DFT results

La6ZnSi2 in Immm, (100) surface by DFT-r2SCAN -> surface energy per unit area 0.90 J/m²
sphalerite (zinc sulphide) by DFT-HSE06 -> κ_lat (a axis, 300 K, HSE06 BTE) 35.46 W/mK, lattice thermal conductivity along the b axis at 300 K from the Boltzmann transport equation with HSE06 35.46 W/mK, c-axis lattice thermal conductivity at 300 K from the Boltzmann transport equation with HSE06 35.46 W/mK, phonon mean free path at which the normalized cumulative κ_L reaches 0.5 (BTE with HSE06, T = 300 K) 305.5 nm, direction-averaged LTC in the isotopically pure limit at 300 K (phonon BTE at the HSE06 level) 39.56 W/mK, Γ_4ph/Γ_total of heat-carrying modes (300 K, BTE, HSE06) 17.5 %; vs expt.: thermal conductivity 27 W/(m K) (m-ZnS grade), thermal conductivity 0.264 W/(cm K) (zincblende, 273 K)
CaMg4Ag2 in #139 by Meep, on r²SCAN -> photomask dense-line image contrast 95.5 %, mask's best-focus shift between two pitches 19.9 nm
NaCl-type dysprosium monoselenide by DFT-PBEsol -> logarithmic average phonon frequency ω_log 9.1 meV, London penetration depth λ_L in the clean limit 39 nm, coherence length ξ of the defect-free superconductor 224 nm, superconducting gap anisotropy on the Fermi surface 67 %, electron–phonon coupling constant times mean square phonon energy 97 meV²
γ-tellurium dioxide in #19 by DFT-HSE06 -> mean atomic volume 16.5 Å³ per atom; vs expt.: volume 15.23 Å³/atom (diffraction)
AgMgGaSe3 in #8 by r²SCAN, of the electrons alone, at long wavelengths -> refractive index anisotropy (Δn) 0.061, refractive index 2.511
Y3ZrN4 in #12 by phonons alone in r²SCAN, at 300 K -> electron mean free path λ at 300 K (r2SCAN) 12.1 nm
Zr4CoN2 in #63, (021) facet by DFT-r2SCAN -> surface energy per unit area 2.22 J/m²